CoMnZn2 (space group I4/mmm), P = 3 GPa by HSE06 hybrid DFT → density of states within about 0.2 eV of the Fermi level 0.225 states/eV per atom, spin polarisation near the Fermi level 10.20 %, largest spin moment on one atom 3.907 μB
LiPSeTe (space group R3m) by PET-MAD-S 1.6 (machine-learned potential) → volume 26.6 Å³/atom
Ti3NbCu3 (space group R3m) by SevenNet-0 (machine-learned potential) → energy of formation 0.03 eV/atom
φ-AgIn2, uniaxially strained by -0.75% along [001] by HSE06 hybrid DFT → volume 22.6 Å³/atom; vs experimental value: unstrained AgIn2 (I4/mcm): volume = 22.17 Å³/atom (diffraction)
CoNi2Sn (space group P4/mmm) by PBEsol+SOC → density of states within about 0.2 eV of the Fermi level 1.021 states/eV per atom, largest spin moment on one atom 0.770 μB, largest orbital moment on one atom, in size 0.062 μB
Ge3H3LuO6 (space group R3m) by MACE-MPA-0 (machine-learned potential) (remark: doubtful: it relaxed to a cell whose proportions differ from the given one's by over 8%) → lowest optical phonon at the zone centre (negative if imaginary) -115.6 cm⁻¹
Cu2F8NiSr (space group P2/m) by HISS (remark: not the ground state) → largest spin moment on one atom 1.823 μB
CuO8P2Zn2 (space group P-1) by MACE-MPA-0 (machine-learned potential) → energy of formation -1.94 eV/atom
LiRbTe2Zn (space group I-4m2) by DFT (PBEsol) → lowest optical phonon at the zone centre (negative if imaginary) 57.97 cm⁻¹, mean electronic relative permittivity 6.282, long-wavelength refractive index (mean over directions) 2.506
1T-niobium disulfide (space group P-3m1), uniaxially strained by -1% along [0001] by mBEEF → density of states within about 0.2 eV of the Fermi level 0.605 states/eV per atom, mean Fermi velocity 4.482 10⁵ m/s
alpha-PbO2-type tin dioxide, -4.5% (100) biaxial strain by r2SCAN meta-GGA → hole mass (harmonic mean over directions) 1.402 m_e, median energy of the optical transitions 10.10 eV, mean in-plane stress, positive in tension -12.17 GPa
C10H16N4O4 (space group P21/c), at 2 GPa by HSE06+D3(BJ) → lowest optical phonon at the zone centre (negative if imaginary) 24.44 cm⁻¹